First-principles data

HSE06 predicts that NaAgBr2 in P4/mmm has a computed direct band gap of 3.94 eV.
r²SCAN gives LiScCu2P2 in P-3m1 a volume per atom of 14.0 A^3/atom.
r²SCAN predicts that the Zr-Ru-Rh compound Zr2RuRh in Fm-3m, no. 225 has a volume per atom of 17.5 A^3/atom.
r²SCAN predicts that Y3GaS6 in Cmc21 has a computed electronic band gap of 2.50 eV. Measurements on it find a band gap of 2.88 eV (powder, optical absorption edge).
r²SCAN gives the Y-Rh-Al compound Y2RhAl in Fm-3m, no. 225 a ρ_ph(300 K) along the best-conducting direction (r2SCAN) of 29.06 uOhm cm, a maximum-to-minimum directional resistivity ratio from the r²SCAN functional of 1, a phonon contribution to the resistivity at 77 K (Ziman formula, r2SCAN meta-GGA) of 6.22 uOhm cm, a r2SCAN relative temperature coefficient of the electron-phonon resistivity, d(ln ρ)/dT, at 300 K of 0.346 % per K, an electron transport lifetime τ_tr at 300 K (Drude model, r2SCAN) of 8.0 fs and a Drude plasma frequency calculated with r2SCAN of 4.58 eV.
r²SCAN gives Ca3Hg4Po in R3m, no. 160 a calculated density of 8.28 g/cm^3, a ΔE vs. competing phases of 42 meV/atom, a cohesive energy of the solid of 2.05 eV atom⁻¹ and a total density of states (TDOS) at E_F of 0.32 per eV per atom.
a learned potential, which relaxed it where DFT didn't predicts that the Sr-Ag-Cd compound Sr2Ag3Cd in P63/mmc, no. 194 has an equilibrium volume predicted by a machine-learned interatomic potential of 24.45 A^3/atom, a MLIP formation energy of the MLIP-relaxed structure of -0.205 eV atom⁻¹ and an energy above hull (E_hull) from relaxation with only a machine learning interatomic potential of 55 meV/atom.
r2SCAN+rVV10 predicts that cesium mercury oxide (CsHgO) in I4/mmm, no. 139 has a formation energy per atom of -0.92 eV atom⁻¹.